Simulation summary

Within r²SCAN+D3(BJ)-ATM, SrCu2SiS4 (I-42m) (+2.4% biaxial strain in the (001) plane) is found to have a V/N of 19.6 Å3/atom. Ag₂HgGeS₄ (I4̄2m) was studied in vdW-DF, where its V/N equals 25.3 Å3/atom. PtAu₂Zn₃ (P4/mmm) was studied in optPBE-vdW, where its V/N equals 15.9 Å3/atom. Within PET-OMAD-S (machine-learned potential), Al₄NAs₂Bi (I4̄) is found to have a V/N of 20.5 Å3/atom. In experiments on CuAlCl4 (Pna21), the volume is 25.06 Å³/atom (293 K, diffraction). CuAlCl₄ (cuprous aluminum tetrachloride) (I4̄) was studied in DFT-PBEsol, where its V/N equals 24.6 Å3/atom. When CaAuSb (P63/mmc) is measured, the volume is 23.85 Å³/atom (diffraction). CaAuSb (P63mc) was studied in DFT-r2SCAN, where its V/N equals 25.1 Å3/atom. BaCaMg (P4/nmm) was studied in DFT-HSE06, where its V/N equals 43.1 Å3/atom. FrBiBr₆ (R3̄) was studied in rVV10, where its V/N equals 35.6 Å3/atom.